First-principles data

[PET-MAD-S 1.6 (machine-learned potential)] orthorhombic-II hafnium oxide, under biaxial strain of -2.4% in the (001) plane: mean atomic volume = 9.6 Å3/atom [experiment: unstrained HfO2 (P21/c): volume 11.53 Å³/atom (diffraction)]